First-principles data

r2SCAN gives RbSbAs2O8 (P-3, trigonal) a calculated band gap of 3.3 eV.
r2SCAN gives InMgSc2 (Fm-3m, cubic) a bulk modulus of 65 GPa.
r2SCAN+U gives GaCrMoO6 (P42nm) an electron mass (in the ab plane) of 3.2 m_e and an electron mass (along c) of 2.2 m_e.
r2SCAN gives Ti4AuSiC2 (P-6m2) a states at Fermi level with spin-orbit coupling of 0.56 per eV per atom.
r2SCAN predicts that TaAgO3 (R-3c, rhombohedral) has an electron mass (in the ab plane) of 0.51 m_e and an electron mass (along c) of 0.47 m_e.
r2SCAN predicts that Ir-193 Moessbauer spectrometry of Ir2EuB2 (Fddd, orthorhombic) has an isomer shift against Ir metal (Ir) of 1.04 mm/s.
r2SCAN+U predicts that GeVO4 (Cmmm, orthorhombic) has an electron mass (along b) of 5.4 m_e, an electron mass (along c) of 11 m_e and an electron mass (along a) of 26 m_e.
r2SCAN+U gives beta-NaFeO2-type FeLiO2 a gap slope with pressure of 1.9 meV/GPa, a calculated gap slope with log volume of -0.17 eV, a calculated least direct gap slope with log volume of 0.08 eV, a log moment slope with log volume of 0.07 and a hydrostatic bulk modulus of 87.3 GPa. Experimentally, FeLiO2 (disordered rock salt, Fm-3m) has a bulk modulus of 152.8 GPa (300 K, synchrotron powder XRD).
r2SCAN predicts that Rh4Cr3V (I4/mmm, tetragonal) has a mean spins with what they induce (V) of 0.67 μB.
r2SCAN gives BiSnSc4O (Cmcm, orthorhombic) a field gradient Vzz (O) of 3.34 ×10²¹ V/m², a field gradient's asymmetry (O) of 0.02, a quadrupole coupling size (O) of 2.07 MHz and a highest NQR line (O) of 0.619 MHz.
r2SCAN predicts that AlGa4La (Cmcm, orthorhombic) has a volume of 20 Å³ per atom.
r2SCAN predicts that TaMoPt6 (Pmm2) has a mean Bader charge (Ta) of 1.86 e, a mean Bader charge (Mo) of 1.28 e and a mean Bader charge (Pt) of -0.52 e.
r2SCAN gives Sn2Ni3Mg (P6/mmm, hexagonal) a colour CIELAB (L*) of 76, a colour CIELAB (a*) of 0.00, a colour CIELAB (b*) of 9 and a colour CIELAB (C*) of 9.
r2SCAN predicts that FeNa3O3 (P21/c, monoclinic) has a mean field temperature of 741 K, a Curie Weiss temperature of -738 K, a magnon bandwidth of 81 meV and a fastest magnon speed of 37 km/s.
HSE06 predicts that WMnYRbO6 (P21, monoclinic) has a calculated least direct gap of 3.56 eV and a calculated band gap with spin-orbit coupling of 3.33 eV.
r2SCAN predicts that Ga2Pt2Ba (P21/c, monoclinic) has an electrons per atom (filled shells, Ba 5p) of 6.0, a band centre from the Fermi level (filled shells, Ba 5p) of -13.82 eV, an electrons per atom (filled shells, Pt 5d) of 9.1, a band centre from the Fermi level (filled shells, Pt 5d) of -3.52 eV, an electrons per atom (filled shells, Ga 4s) of 1.3 and a band centre from the Fermi level (filled shells, Ga 4s) of -6.69 eV.
r2SCAN gives Zn3TlRb4F12 (Im-3m, cubic) a nearest neighbours (Zn–F) of 1.93 Å, a nearest neighbours (Tl–F) of 2.32 Å and a nearest neighbours (Rb–F) of 3.01 Å.
r2SCAN gives Au2Sc8C3N3 (P-3m1, trigonal) an interband ε2 (3 eV) of 5.2 and an interband ε2 (5 eV) of 6.5.
r2SCAN+rVV10 gives ZnAu3Ba2Sb4 (P-4m2, tetragonal) a mean interband ε2 from 800 to 2500 nm of 16.
r2SCAN+U gives stibivanite (VSb2O5) (C2/c) an elastic constant (C11) of 93.1 GPa, an elastic constant (C12) of 3.7 GPa, an elastic constant (C13) of -7.9 GPa, an elastic constant (C22) of 28.2 GPa, an elastic constant (C23) of 26.1 GPa and an elastic constant (C33) of 136 GPa.
r2SCAN gives TcK4O5 (I4, tetragonal) a hole mass (in the ab plane) of 36 m_e.
r2SCAN gives Ba3Li2Si2 (Pbcm, orthorhombic) a nearest neighbours (Li–Si) of 2.78 Å and a nearest neighbours (Ba–Si) of 3.32 Å.
r2SCAN gives CaTiIr2Ge (I-4m2) an electrons per atom (filled shells, Ti 3d) of 2.8, a band centre from the Fermi level (filled shells, Ti 3d) of -2.55 eV, an electrons per atom (filled shells, Ir 5d) of 8.2, a band centre from the Fermi level (filled shells, Ir 5d) of -3.12 eV, an electrons per atom (filled shells, Ge 4s) of 1.5 and a band centre from the Fermi level (filled shells, Ge 4s) of -9.56 eV.
r2SCAN+rVV10 predicts that Np2BiTl3S6 (C2/m, monoclinic) has a mean electron mass of 0.33 electron masses.